Computed values

PbMg2 (space group #225), under 6 GPa pressure by r2SCAN meta-GGA -> atomic volume 23.7 A^3/atom; vs lab value: PbMg2 (Fm-3m) at ambient pressure: volume = 26.38 Å³/atom (293 K, diffraction)
W2MoO9 (space group Cmmm), +2% biaxial strain in the (010) plane by PET-OMAD-S (machine-learned potential) -> strain energy 16.68 meV/atom, direction-averaged in-plane stress σip (positive for tension) 8.587 GPa
V3W4N7 (space group P3m1), +1.6% uniaxial strain along [0001] by r2SCAN meta-GGA -> atomic volume 9.6 A^3/atom
ordered Nb0.5Ta0.5Al3 (space group #12), +2% (001) biaxial strain by PET-OMat-S (machine-learned potential) -> strain energy 9.840 meV/atom, direction-averaged in-plane stress σip (positive for tension) 4.746 GPa
TaAlO4 (space group #65) by CHGNet 0.3.0 (machine-learned potential) -> total energy with respect to the C2/m structure 33.04 meV/atom
ordered InSe0.25S0.75 (space group #6), +1.2% [001]/[010] shear strain by HSE03 -> calculated direct band gap 1.990 eV
L12 Ni3Fe (space group #221), -1% (001) biaxial strain by DFT (PBEsol) -> DOS within ~0.2 eV of EF 0.755 states/eV per atom, spin polarization ratio near the Fermi energy -59.00 %, maximum local spin moment 2.818 μ_B, strain energy 2.062 meV/atom, direction-averaged in-plane stress σip (positive for tension) -3.146 GPa; vs lab value: unstrained Fe0.25Ni0.75 (Pm-3m): ordered moment = 3.1 μB (single crystal, for Fe, 300 K, atomically ordered, neutron scattering)
Ge4SSe2Te (space group #8) by MACE-MPA-0 (machine-learned potential) (remark: doubtful: it includes the strain energy of another functional's geometry) -> formation energy per atom -0.17 eV/atom
Ca6PSbCl6 (space group #123) by DFT (PBEsol) -> electron effective mass m* 0.42 m₀
KLiNb2O6 (space group R32), at 4 GPa by DFT (PBEsol) -> electron effective mass m* 0.49 m₀
Nb4TaCN4 (space group #156) by DFT (PBE) -> formation energy per atom -1.00 eV/atom
ordered In0.5Al0.5N (space group #156) by DFT (PBEsol) -> calculated direct band gap 0.627 eV; vs lab value: In0.5Al0.5N (alloy, wurtzite, P63mc): optical gap = 2.56 eV (film, sputtered on sapphire, degenerate n-type 10^20-10^21 cm-3, Burstein-Moss shifted)
Li2MgSi2O6 (space group R-3), at 6 GPa by DFT (PBE) -> direction-averaged hole mass mh (harmonic mean) 2.268 m₀
NbVCB (space group #160), +3% [0001] uniaxial strain by PW91 -> atomic volume 10.9 A^3/atom
WS2 (space group P63/mmc), +3.6% biaxial strain in the (0001) plane, other dimensions held by DFT-LDA -> strain energy 39.65 meV/atom, direction-averaged in-plane stress σip (positive for tension) 10.04 GPa
CrMo6WN8 (space group #6) by PET-OMat-S (machine-learned potential) -> compression modulus 347 GPa
HfMoN2 (space group P4/mmm) by RPBE (remark: doubtful: it includes the strain energy of another functional's geometry) -> formation energy per atom -0.90 eV/atom
HCl (space group #107) by r2SCAN meta-GGA -> calculated direct band gap 5.940 eV
Ni2Co2GeSi3 (space group #6), -1% [001] uniaxial strain by DFT (PBE) -> DOS within ~0.2 eV of EF 0.342 states/eV per atom
NiIrTi2Si2 (space group #31), +3% (100) biaxial strain by r2SCAN meta-GGA -> atomic volume 14.2 A^3/atom
ZrGe3O8 (space group #65) by r2SCAN+rVV10 -> compression modulus 242 GPa
Fe5CoSe6 (space group P-3m1), +1.5% uniaxial strain along [11-20] by DFT (PBE) -> atomic volume 15.9 A^3/atom
LiAsF6 (space group R-3) by PBE0@PBE -> calculated direct band gap 9.162 eV
BiCuLi2 (space group #225) by PET-OMat-S (machine-learned potential) -> softest optical mode frequency at q = 0 (negative if unstable) 16.02 1/cm
SnHfSiGeO8 (space group #119) by SevenNet-0 (machine-learned potential) -> c44 72.93 GPa, isotropic Poisson ratio (VRH) 0.312, aggregate compressional wave velocity VP 6.946 km s⁻¹, isotropic aggregate VS 3.628 km s⁻¹, Debye temperature (elastic) 535.3 K
ordered Cd0.2Zn0.8Se (space group #119) by SevenNet-0+D3(BJ) (machine-learned potential) -> formation energy per atom -0.65 eV/atom
wurtzite CuI, +1.6% [0001] uniaxial strain by DFT (PBE) (remark: without LO-TO splitting) -> maximum zone-center phonon frequency (no LO-TO splitting) 130 1/cm; vs lab value: unstrained CuI (F-43m): highest zone-centre phonon = 126 cm⁻¹ (300 K, inelastic neutron scattering)
GaAl5P6 (space group #157), +0.8% (0001) biaxial strain by DFT (PBEsol) -> strain energy 1.528 meV/atom, direction-averaged in-plane stress σip (positive for tension) 1.480 GPa
AgZr (space group #221) by DFT (PBEsol) -> formation energy per atom -0.01 eV/atom
PbZrSr2O6 (space group #123) by SevenNet-0 (machine-learned potential) (remark: without LO-TO splitting) -> maximum zone-center phonon frequency (no LO-TO splitting) 725 1/cm
BaSrTa2O6 (space group P4/mmm), -0.8% uniaxial strain along [100] by DFT (PBEsol) -> lattice parameter c 8.118 Å, theoretical density 8.554 g/cc, nearest-neighbor distance averaged over all atoms 2.182 Å, shortest Ta nearest-neighbour distance 2.003 Å, first-shell Ta bond distance (max.) 2.056 Å, average lateral strain 0.196 %
VZrS2Se2 (space group #6), +2% strain along the [001] axis, no transverse cell relaxation by PBE+D3(BJ) -> DOS within ~0.2 eV of EF 0.477 states/eV per atom, spin polarization ratio near the Fermi energy 79.78 %, maximum local spin moment 1.101 μ_B, strain energy 2.693 meV/atom, uniaxial stress (+ tensile, − compressive) 2.313 GPa